Formula & Symmetry & Case & Functional & Remark & Result & observed \\
\hline
Ti$_2$NbMo$_2$ReRu & Pnma & - & r²SCAN & - & incompressibility 234 GPa & - \\
ordered Ba$_{0.75}$Sr$_{0.25}$O$_2$ & P2/c & - & r2SCAN+rVV10 & - & E$_f$ -2.16 eV/atom & - \\
GeMoO$_5$ & P4/n & - & r2SCAN+U+rVV10 & - & cell volume per atom 12.0 Å^3/atom & - \\
zinc-blende HgSe & F-43m & - & r2SCAN+rVV10 & - & elastic shear modulus 12 GPa; E-modulus 35 GPa & shear modulus 14.8 GPa (isotropic average of measured elastic constants) \\
BaPdPt$_2$ & R-3m & (10-11) facet & PBEsol & - & work function φ 2.72 eV & - \\
HfTa$_2$ON$_4$ & Cmcm & - & HSE06 & - & magnetic moment per atom 0.00 μB/atom & - \\
NiRh & I4$_1$/amd & - & r²SCAN & - & cell volume per atom 12.4 Å^3/atom & - \\
Sr2Ca2YbC3P2 & Pnma & - & r²SCAN & - & incompressibility 57 GPa & - \\
ordered Mg$_{0.25}$Hg$_{0.75}$Se & P-43m & - & r2SCANh & - & calculated minimum direct band gap 0.76 eV; mass density 6.87 g/cc; signed distance to the hull of all other phases (positive above) 11 meV per atom & - \\
Ag8V7MoF48 & C2/m & - & r²SCAN & the magnetic order is undecided & maximum magnetic moment on an individual atom 0.43 μ_B; saturation magnetization 0.01 T; energy gain of the FM state over the most stable alternative spin configuration 0.0 meV per magnetic atom & - \\
AgPb$_2$Nb$_3$O$_{10}$ & Imm2 & - & r²SCAN & - & self-trapping energy of the electron polaron 0.16 eV; separation between the self-trapped electron level and the bottom of the conduction band 0.71 eV & - \\
Sr$_6$MgHf(BO$_3$)$_6$ & R-3 & - & r2SCAN+U, at the ground state's structure & - & estimated energy of the trivalent cerium 5d state below the bottom of the conduction band 1.21 eV & - \\
BaLa$_3$Al$_4$O$_{12}$ & Im-3m & - & r²SCAN & - & E$_f$ -3.41 eV/atom & - \\
Al$_2$Si$_2$O$_7$ & P2$_1$/c & compare: mixture & PBEsol against the same mixture relaxed again & - & ΔE vs. competing-phase mixture (PBEsol) 48 meV per atom & - \\
Na3Mo3Sb2As & P21/m & - & HSEsol & - & cell volume per atom 22.3 Å^3/atom & - \\
TiV$_2$O$_6$ & Cm & - & r2SCAN+U & - & elastic shear modulus 79 GPa; E-modulus 202 GPa & - \\